Computed values

[PET-OMAD-S (machine-learned potential)] wurtzite MgS: volume = 22.5 Å³ per atom [experimental value: MgS (Fm-3m): volume = 17.61 Å³/atom (diffraction)]
[DFT (r2SCAN)] TlSe-type KInS2 [I4/mcm] (remark: without LO-TO splitting): top optical phonon = 342 cm⁻¹
[MS2] Hf3SnSSe7, freestanding sheet: ionization potential = 5.92 eV
[DFT-LDA] InGaBi2 [R3m], -1.6% biaxial strain in the (0001) plane: lattice constant a = 4.491 Å, lattice constant c = 22.72 Å, density = 7.563 g/cm³, mean distance to the nearest neighbour = 2.744 Å, shortest distance from In to its first shell of neighbours = 2.827 Å, longest distance from In to its first shell of neighbours = 2.872 Å
[rev-vdW-DF2] SnZrS2Te2, freestanding sheet, +0.75% biaxial strain in its plane: density of states within about 0.2 eV of the Fermi level = 0.294 states/eV per atom, energy relative to the unstrained cell = 1.053 meV/atom, mean in-plane stress, positive in tension = 0.488 N/m
[DFT (PBEsol)] fluorite-type HgF2, at 5 GPa: lattice constant a = 5.468 Å, density = 9.692 g/cm³, mean distance to the nearest neighbour = 2.368 Å, shortest distance from F to its first shell of neighbours = 2.368 Å, longest distance from F to its first shell of neighbours = 2.368 Å, change in volume = -4.270 % [experimental value: HgF2 (fluorite type, Fm-3m) at ambient pressure: a = 5.54 Å]
[DFT (PBEsol)] CdMnCl4, freestanding sheet, +2% uniaxial strain in its plane, at right angles to a shortest lattice vector, other dimensions held (remark: doubtful): hole mass (harmonic mean over directions) = 1.383 m_e
[DFT-LDA] Zn4GeSiO8 [P3m1, trigonal]: hole mass (harmonic mean over directions) = 1.286 m_e
[DFT (PBEsol)] CdZnAl4O8 [F-43m, cubic], at 20 GPa: mean electron mass = 0.36 electron masses
[GFN1-xTB (tight binding)] CoNiSi4 [I4_1/amd, tetragonal], +1.6% uniaxial strain along [110]: volume = 14.2 Å³ per atom
[mBJ] InAl2F9 [P4/mmm, tetragonal]: hole mass (harmonic mean over directions) = 3.810 m_e
[DFT (PBE)] VTaO4 [Cmmm, orthorhombic], +1% biaxial strain in the (100) plane: longest distance from V to its first shell of neighbours = 2.088 Å, strain normal to the (100) plane = -0.376 %
[DFT (PBEsol)] Cu2HfVO4 [P4/mmm, tetragonal], at 8 GPa: lattice constant a = 4.273 Å, lattice constant c = 4.239 Å, density = 9.023 g/cm³, mean distance to the nearest neighbour = 2.119 Å, shortest distance from V to its first shell of neighbours = 2.119 Å, longest distance from V to its first shell of neighbours = 2.136 Å
[DFT-LDA] Zn2ZrTiO6 [R-3], R-3 order with 100% unlike pairs (remark: doubtful: it includes the strain energy of another functional's geometry): energy relative to the R3 order = 5.974 meV/atom
[RPBE] Al8P3As5 [R3m, rhombohedral]: mean electron mass = 0.36 electron masses
[DFT-LDA] MgCdCl4, freestanding sheet: ionization potential = 8.21 eV